Calculated properties

formula & space group & theory & result & measured \\
\hline
monoclinic ScInAu₂O₆ & P2/m, #10 & SevenNet-0 (machine-learned potential) & G_Hill 39.50 GPa; Young's modulus (Voigt–Reuss–Hill average) 106.5 GPa; ν_VRH 0.348; longitudinal sound velocity vl (polycrystalline) 4.610 km/s; polycrystalline transverse sound velocity 2.228 km/s; Debye temperature ΘD from the average sound velocity 312.7 K & - \\
rhombohedral Ni₂Ru₃ & R3̄m, #166 & MACE-MPA-0 (machine-learned potential) & G_Hill 124.2 GPa; Young's modulus (Voigt–Reuss–Hill average) 319.2 GPa; elastic stiffness constant C11 468.5 GPa; elastic stiffness constant C12 182.4 GPa; elastic stiffness constant C13 133.2 GPa; elastic stiffness constant C33 410.6 GPa & - \\
orthorhombic IrPTe & Pca2₁, #29 & PET-MAD-S 1.6 (machine-learned potential) & G_Hill 98.53 GPa; Young's modulus (Voigt–Reuss–Hill average) 240.9 GPa; ν_VRH 0.222; longitudinal sound velocity vl (polycrystalline) 5.158 km/s; polycrystalline transverse sound velocity 3.082 km/s; Debye temperature ΘD from the average sound velocity 382.5 K & - \\
tetragonal PtV₂Si₂ & P4/mbm, #127 & MACE-MPA-0 (machine-learned potential) & G_Hill 87.80 GPa; Young's modulus (Voigt–Reuss–Hill average) 223.8 GPa; elastic stiffness constant C11 329.9 GPa; elastic stiffness constant C12 119.5 GPa; elastic stiffness constant C13 128.9 GPa; elastic stiffness constant C33 165.7 GPa & - \\
tetragonal Sr₂MgBN₃ & P4/mmm, #123 & MACE-MPA-0 (machine-learned potential) & G_Hill 25.30 GPa; Young's modulus (Voigt–Reuss–Hill average) 68.83 GPa; elastic stiffness constant C11 150.9 GPa; elastic stiffness constant C12 34.52 GPa; elastic stiffness constant C13 67.77 GPa; elastic stiffness constant C33 99.20 GPa & - \\
orthorhombic Ta₃TiW₄ & Cmmm, #65 & PET-MAD-S 1.6 (machine-learned potential) & G_Hill 50.13 GPa; Young's modulus (Voigt–Reuss–Hill average) 138.1 GPa; ν_VRH 0.377; longitudinal sound velocity vl (polycrystalline) 3.928 km/s; polycrystalline transverse sound velocity 1.743 km/s; Debye temperature ΘD from the average sound velocity 229.2 K & - \\
hexagonal Y₃PtGa₃Si₂ & P6̄2m, #189 & SevenNet-0 (machine-learned potential) & G_Hill 20.73 GPa; Young's modulus (Voigt–Reuss–Hill average) 57.40 GPa; elastic stiffness constant C11 94.79 GPa; elastic stiffness constant C12 72.67 GPa; elastic stiffness constant C13 69.58 GPa; elastic stiffness constant C33 142.5 GPa & - \\
monoclinic In₂GaAlSbAs₂P & Cm, #8 & PBEsol & G_Hill 30.95 GPa; Young's modulus (Voigt–Reuss–Hill average) 79.14 GPa; highest zone-center phonon frequency of the computed cell 352.5 1/cm; In₂GaAlAs₃P–In₂GaAlSb₃P mixing energy (Cm endmembers as reference) 18.76 meV atom⁻¹; ν_VRH 0.278; Vickers hardness (empirical model) 4.674 GPa & - \\
In4GaPAs4 & Imm2 & BEEF-vdW & G_Hill 27.16 GPa; Young's modulus (Voigt–Reuss–Hill average) 68.84 GPa; ν_VRH 0.267; Vickers hardness (empirical model) 4.101 GPa; longitudinal sound velocity vl (polycrystalline) 4.113 km/s; polycrystalline transverse sound velocity 2.318 km/s & - \\
monoclinic LaSeO₃Cl & P2₁/m, #11 & SevenNet-l3i5+D3(BJ) (machine-learned potential) & G_Hill 11.94 GPa; Young's modulus (Voigt–Reuss–Hill average) 31.88 GPa; ν_VRH 0.335; longitudinal sound velocity vl (polycrystalline) 3.664 km/s; polycrystalline transverse sound velocity 1.825 km/s; Debye temperature ΘD from the average sound velocity 213.6 K & - \\
orthorhombic Cr₅Cu & Cmmm, #65 & PET-OMat-S (machine-learned potential) & G_Hill 78.80 GPa; Young's modulus (Voigt–Reuss–Hill average) 197.6 GPa; ν_VRH 0.254; longitudinal sound velocity vl (polycrystalline) 5.627 km/s; polycrystalline transverse sound velocity 3.232 km/s; Debye temperature ΘD from the average sound velocity 468.5 K & - \\
cubic ZrIrSb & F4̄3m, #216 & PET-OMAD-S (machine-learned potential) & G_Hill 59.32 GPa; Young's modulus (Voigt–Reuss–Hill average) 159.6 GPa; elastic stiffness constant C11 238.6 GPa; elastic stiffness constant C12 139.1 GPa; elastic stiffness constant C44 66.71 GPa; ν_VRH 0.345 & - \\
RhCo4 & R-3m & PET-OMat-S (machine-learned potential) & G_Hill 102.9 GPa; Young's modulus (Voigt–Reuss–Hill average) 258.3 GPa; elastic stiffness constant C11 347.4 GPa; elastic stiffness constant C12 106.3 GPa; elastic stiffness constant C13 77.89 GPa; elastic stiffness constant C33 360.1 GPa & - \\
Li2MgCl2Br2 & Cmmm & PBEsol & G_Hill 13.65 GPa; Young's modulus (Voigt–Reuss–Hill average) 34.71 GPa; ν_VRH 0.271; longitudinal sound velocity vl (polycrystalline) 3.773 km/s; polycrystalline transverse sound velocity 2.115 km/s & - \\
monoclinic BiSb₃Te₆ & Pm, #6 & rVV10 & G_Hill 19.94 GPa; Young's modulus (Voigt–Reuss–Hill average) 50.06 GPa; highest zone-center phonon frequency of the computed cell 151.1 1/cm; Sb₂Te₃–Bi₂Te₃ mixing energy (R3̄m endmembers as reference) 1.058 meV atom⁻¹; ν_VRH 0.255 & BiSb3Te6 (alloy, R-3m): shear modulus = 20 GPa (ultrasonic pulse-echo); Bi0.5Sb1.5Te3 (alloy, R-3m): Young's modulus = 51 GPa (polycrystal, melt spun, plasma activated sintered, pulse-echo), Poisson's ratio = 0.292 (initial sample before powdering, 4 mass% excess Te, ultrasonic) \\
tetragonal Al₂S₂Te & I4₁md, #109 & LDA & G_Hill 21.49 GPa; Young's modulus (Voigt–Reuss–Hill average) 52.22 GPa; elastic stiffness constant C11 64.62 GPa; elastic stiffness constant C12 10.68 GPa; elastic stiffness constant C13 16.96 GPa; elastic stiffness constant C33 56.38 GPa & - \\